{"compound": "MgS", "space_group": "#186", "method": "DFT (PBE)", "lowest optical-branch frequency at the BZ center (negative for an imaginary mode) [1/cm]": 63.18, "⟨ε∞⟩": 4.020, "observed": "MgS (rock salt, Fm-3m): electronic permittivity = 5.1"}
{"compound": "fcc Pt", "method": "rev-vdW-DF2", "elastic stiffness constant C44 [GPa]": 81.64, "observed": "C44 = 77 GPa (fcc)"}
{"compound": "ordered Hg0.5Cd0.5S0.75Se0.25", "space_group": "#156", "method": "r2SCAN meta-GGA", "theoretical E_gap [eV]": 0.16}
{"compound": "ordered CoW0.5Mo0.5O4", "space_group": "#12", "method": "PBE+U", "enthalpy of formation [eV per atom]": -1.83}
{"compound": "Te2MoO9", "space_group": "#123", "system": "at 5 GPa", "method": "DFT (PBE)", "lattice constant a [Å]": 3.793, "c-axis lattice parameter [Å]": 11.37, "density ρ [g/cm3]": 5.026, "mean nearest-neighbor separation [Å]": 1.892, "min. Te–1NN distance [Å]": 1.897, "longest Te–X distance (X = first-shell neighbor) [Å]": 1.910}
{"compound": "HfTiSi4", "space_group": "Amm2", "method": "DFT (PBE)", "V/N [Å³ per atom]": 15.4}
{"compound": "rutile SnO2", "space_group": "#136", "method": "PET-MAD-S 1.6 (machine-learned potential)", "V/N [Å³ per atom]": 12.1, "observed": "volume = 11.92 Å³/atom (diffraction)"}
{"compound": "ordered AlP0.375As0.625", "space_group": "#3", "system": "on the lattice of Ga8P3As5", "method": "r2SCAN meta-GGA", "electron band mass [m0]": 0.31}
{"compound": "Ga3Lu", "space_group": "#221", "system": "+3% uniaxial strain along [111]", "method": "optB88-vdW", "V/N [Å³ per atom]": 19.0, "observed": "unstrained Ga3Lu (Pm-3m): volume = 18.11 Å³/atom (diffraction)"}
{"compound": "HfGeO4", "space_group": "#115", "method": "DFT (PBE)", "remark": "doubtful", "directionally averaged hole effective mass (harmonic mean) [m0]": 1.664}
{"compound": "GaCa2LiO4", "space_group": "#123", "method": "DFT (PBE)", "V/N [Å³ per atom]": 12.3}
{"compound": "fcc Ti", "method": "GFN1-xTB (tight binding)", "Hill-averaged shear modulus GH [GPa]": 60.69, "E_Hill [GPa]": 160.7, "energy relative to hcp [meV atom⁻¹]": -11.40, "ν (Hill average)": 0.324, "speed of sound (longitudinal, polycrystalline) [km/s]": 7.332, "transverse acoustic velocity vT in polycrystalline form [km/s]": 3.745, "observed": "Ti (P63/mmc): shear modulus = 44.8 GPa (polycrystal, annealed), longitudinal speed of sound = 6.004 km/s (polycrystal, 298 K, ultrasonic), transverse speed of sound = 3.12 km/s; Ti (hcp, P63/mmc): Young's modulus = 120 GPa, Poisson's ratio = 0.321"}
{"compound": "KFeSe2", "space_group": "C2/c", "system": "+1.5% biaxial strain in the (001) plane", "method": "DFT (PBE)", "remark": "not the ground state", "lattice constant a [Å]": 7.447, "b [Å]": 11.87, "c-axis lattice parameter [Å]": 5.574, "density ρ [g/cm3]": 3.695, "mean nearest-neighbor separation [Å]": 2.617, "min. K–1NN distance [Å]": 3.465}
{"compound": "ordered In0.5Al0.5Sb", "space_group": "#8", "system": "+1.5% biaxial strain in the (010) plane, other dimensions held", "method": "optB88-vdW", "theoretical E_gap [eV]": 0.25}
{"compound": "TiBaO3", "space_group": "#87", "system": "+2% biaxial strain in the (001) plane, other dimensions held", "method": "DFT (PBE)", "theoretical E_gap [eV]": 2.66, "observed": "unstrained TiBaO3 (P4mm): band gap = 3.05 eV (ceramic, 298 K)"}
{"compound": "Al2In5PAs6", "space_group": "#44", "system": "-1% biaxial strain in the (001) plane", "method": "DFT (PBEsol)", "theoretical E_gap [eV]": 0.25}
{"compound": "GeSi6", "space_group": "#160", "method": "CHGNet 0.3.0 (machine-learned potential)", "V/N [Å³ per atom]": 20.9}
{"compound": "ordered Ga0.5Al0.5Sb", "space_group": "#216", "method": "PET-OMAD-S (machine-learned potential)", "Hill-averaged shear modulus GH [GPa]": 27.69, "E_Hill [GPa]": 69.65, "frequency of the highest optical mode at Γ in the computed cell [1/cm]": 334.7, "energy difference ΔE with respect to the P-4m2 ordered configuration [meV atom⁻¹]": -1.017, "ν (Hill average)": 0.258, "empirically predicted hardness HV [GPa]": 4.181, "observed": "Ga0.5Al0.5Sb (alloy, F-43m): Knoop hardness = 335 kgf/mm² (polycrystal)"}
{"compound": "CdCsI2Br", "space_group": "#47", "system": "+2.4% uniaxial strain along [010]", "method": "DFT-LDA", "strain energy [meV atom⁻¹]": 3.097, "axial stress under uniaxial loading (tensile positive) [GPa]": 1.104}
{"compound": "Ti3SeS2", "space_group": "#187", "system": "-0.5% uniaxial strain along [0001]", "method": "PET-OMat-S (machine-learned potential)", "V/N [Å³ per atom]": 15.7}
{"compound": "CuZn3O4", "space_group": "C2/m", "system": "-1.5% biaxial strain in the (001) plane", "method": "DFT-LDA", "lattice constant a [Å]": 9.701, "b [Å]": 2.851, "c-axis lattice parameter [Å]": 5.405, "density ρ [g/cm3]": 7.221, "mean nearest-neighbor separation [Å]": 2.001, "min. Cu–1NN distance [Å]": 1.964}
{"compound": "ZnGa", "space_group": "#123", "method": "DFT (PBE)", "remark": "doubtful", "⟨vF⟩ [10⁵ m/s]": 13.37}
{"compound": "Ga2InN3", "space_group": "#119", "system": "+1% uniaxial strain along [001]", "method": "PBE0@PBE", "theoretical E_gap [eV]": 2.39}
{"compound": "MoVSe5", "space_group": "#107", "method": "MS2", "electronic density of states near the Fermi level (within about 0.2 eV) [states/eV per atom]": 0.664}
{"compound": "Fe7Mn", "space_group": "#10", "method": "PET-OMat-S (machine-learned potential)", "bulk modulus B0 [GPa]": 152}
{"compound": "SnZnF6", "space_group": "#6", "method": "r2SCAN+rVV10", "V/N [Å³ per atom]": 12.5, "observed": "SnZnF6 (R-3): volume = 13.55 Å³/atom (diffraction)"}
{"compound": "CoPt7Ni6", "space_group": "C2/m", "system": "+0.5% uniaxial strain along [001]", "method": "EAM (force field)", "V/N [Å³ per atom]": 12.7}
{"compound": "GaAlInAs3", "space_group": "#8", "method": "DFT (PBE)", "remark": "doubtful: the gap is so narrow that the bands may be inverted", "directionally averaged hole effective mass (harmonic mean) [m0]": 0.077}
{"compound": "ordered In0.5Ga0.5N", "space_group": "#156", "method": "DFT-LDA", "directionally averaged hole effective mass (harmonic mean) [m0]": 0.204}
{"compound": "calcite-type ScBO3", "space_group": "R-3c", "system": "+2.4% biaxial strain in the (0001) plane", "method": "DFT (PBE)", "lattice constant a [Å]": 4.906, "c-axis lattice parameter [Å]": 15.08, "density ρ [g/cm3]": 3.289, "mean nearest-neighbor separation [Å]": 1.551, "min. B–1NN distance [Å]": 1.396, "longest B–X distance (X = first-shell neighbor) [Å]": 1.396, "observed": "unstrained ScBO3 (calcite type, R-3c): a = 4.75, c = 15.27 Å, density = 3.45 g/cm³"}
{"compound": "Ta2NiO6", "space_group": "#2", "system": "+2% biaxial strain in the (001) plane", "method": "DFT (PBEsol)", "V/N [Å³ per atom]": 12.5, "observed": "unstrained Ta2NiO6 (P42/mnm): volume = 11.33 Å³/atom (diffraction)"}
{"compound": "ordered Ge1.5Sn1.5N4", "space_group": "#6", "method": "DFT (PBE)", "V/N [Å³ per atom]": 15.1}